- orthorhombic Ag₂SnPbTe₄ (Fmm2, orthorhombic): DFT-LDA (remark: doubtful: it includes the strain energy of another functional's geometry) formation energy -0.04 eV atom⁻¹
- tetragonal CS₂ (P4₂/mnm, tetragonal), pressurized to 0.5 GPa: rVV10 lowest ω_opt(Γ) (< 0 if imaginary) 63.33 cm^-1
- 33R-SiC (R3m, rhombohedral), pressurized to 8 GPa: r²SCAN average volume per atom 10.0 Å^3/atom; vs experimental value: SiC (P3m1) at ambient pressure: volume 10.34 Å³/atom (diffraction)
- BaMnCO3F2 (P63/m), spins ferromagnetic: PBE0-1/3 total magnetic moment per atom 0.62 Bohr magnetons per atom
- hexagonal Gd₃O (P6₃22, hexagonal): r²SCAN formation energy -1.51 eV atom⁻¹
- monoclinic C₄H₁₂Al₂B₁₂Cl₁₂ (P2₁/c, monoclinic), pressurized to 2 GPa: rVV10 average volume per atom 13.4 Å^3/atom; vs experimental value: C4H12Al2B12Cl12 (P21/c) at ambient pressure: volume 15.47 Å³/atom (100 K, diffraction)
- rhombohedral Y₂CoCrO₆ (R3̄, rhombohedral), with the lattice vectors of La₂CoCrO₆: BEEF-vdW total magnetic moment per atom 0.30 Bohr magnetons per atom
- orthorhombic ScInSi₂O₇ (Imma, orthorhombic), -2% (001) biaxial strain: r²SCAN E(ε) − E(0) 14.21 meV per atom, half-trace of the in-plane stress tensor (compression negative) -12.02 GPa
- monoclinic ordered TiSe₀.₇₅S₀.₂₅ (C2, monoclinic): PET-OMat-S (machine-learned potential) B0 111 GPa
- tetragonal Mg₅CuNi₂O₈ (P4/mmm, tetragonal): r²SCAN (remark: doubtful) near-Fermi-level density of states (DOS, window half-width ≈ 0.4 eV) 0.075 states/eV per atom, degree of spin polarisation around EF 72.04 %, Hill-averaged shear modulus GH 114.0 GPa, isotropic Young's modulus in the Voigt–Reuss–Hill (VRH) scheme 283.2 GPa, elastic constant C11 318.2 GPa, elastic constant C12 110.2 GPa
- monoclinic Bi₃AsS₃ (P2₁/m, monoclinic): PET-MAD-S 1.6 (machine-learned potential) B0 28 GPa
- triclinic C₆H₈O₄ (P1, triclinic), pressurized to 4 GPa: r2SCAN+D4 average volume per atom 7.3 Å^3/atom